Simulation summary

Calculations on Ti3O5(OH)2 (hydrogen trititanate) (#12) with HSE06 yield a calculated band gap of 4.91 eV. As measured, Ti3O5(OH)2 (layered trititanate, C2/m) has a band gap of 3.65 eV (nanostructure, UV-vis diffuse reflectance). Calculations on CdCl2-type nickel chloride with AM05 (remark: it relaxed far from the starting structure) yield a magnetic moment of 0.67 μB/atom. With PBE+D3, we obtain for K2CuNbS4 (#70) a formation energy of -1.06 eV/atom. With PBE, we obtain for CoCO3 (R-3c) an isotropic shear modulus of 50.3 GPa, an isotropic Young's modulus of 132 GPa, an isotropic Poisson's ratio of 0.310, an elastic constant C11 of 222 GPa, an elastic constant C12 of 106 GPa and an elastic constant C13 of 70.2 GPa.